Computed values

## fcc Co
DFT-LDA results
C12: 223.9 GPa
C44: 183.5 GPa
highest spin moment of any atom: 1.493 μB
experiment: C12 160 GPa (298 K), C44 92 GPa (298 K); Co (cubic close-packed (fcc), nanocrystalline, Fm-3m): ordered moment 1.8 μB (film, 21.6 nm, for Co, 300 K, SQUID magnetometry)